Simulation summary

formula & symmetry & system & functional & remark & result & expt. \\
\hline
cubic NbKO3 & - & biaxially strained by +1% in the (001) plane & DFT-PBEsol & - & calculated minimum direct band gap 2.128 eV & - \\
VBaO2S & P4/mmm, #123 & - & RPBE & doubtful & E_f -1.96 eV per atom & - \\
zinc-blende AlP & F-43m & - & GFN1-xTB (tight binding) & - & energy relative to wurtzite -5.15 meV atom⁻¹ & - \\
Fe2AsO5 & C2/c & - & PBE+U & - & volume per atom 12.5 A^3/atom & - \\
RhCo3 & R-3m, #166 & - & MACE-MPA-0 (machine-learned potential) & - & K_0 210 GPa & - \\
Zr2CaSrO6 & P4/mmm, #123 & - & SevenNet-0+D3(BJ) (machine-learned potential) & - & volume per atom 14.4 A^3/atom & - \\
GaPtMn & P6_3/mmc, #194 & biaxially strained by -1.6% in the (0001) plane & DFT (LDA) & - & total magnetic moment per atom 1.04 μB/atom & GaPtMn (P63/mmc): net moment 1.1 μB/atom (saturated by a field of about 0.5 T along c, from 2 to 50 K, by magnetometry, on a single crystal) \\
ramsdellite MnO2 & Pnma & - & DFT-PBE & doubtful & CBM effective mass 2.28 mₑ & - \\
LuH3O3 & P6_3, #173 & biaxially strained by -3% in the (11-20) plane & DFT-PBEsol & - & CBM effective mass 0.48 mₑ & - \\
Zr2SrBaO6 & P4/mmm, #123 & - & SevenNet-0 (machine-learned potential) & - & volume per atom 15.1 A^3/atom & - \\
ZrHf2CN & R3m, #160 & - & DFT-r2SCAN & - & E_f -1.24 eV per atom & - \\
zincblende GaAs & - & ε_biax = +2% in the (110) plane, all other strains zero & PW91 & doubtful: the gap is so narrow that the bands may be crossed or inverted & calculated energy band gap 0.05 eV & unstrained GaAs (F-43m): band gap 1.4 eV (300 K) \\